Simulation summary

Within MS1, Sc5FeAg4 in No. 123 is found to have a calculated band gap of 0.0 eV.
C6H2B2Cl2S4 in P-1 (at 2 GPa) was studied in vdW-DF3-opt2, where its calculated band gap equals 3.1 eV.
Li3VO4 in I4/mmm (on the lattice of Li3NbO4) was studied in M11, where its calculated band gap equals 6.8 eV. When unstrained Li3VO4 (Pmn21) is measured, the optical gap is 3.87 eV (single crystal, UV-visible transmission edge).
TiPt2Al5 in No. 139 (+2.4% uniaxial strain along [100]) was studied in hybrid DFT (HSE06), where its calculated band gap equals 0.0 eV.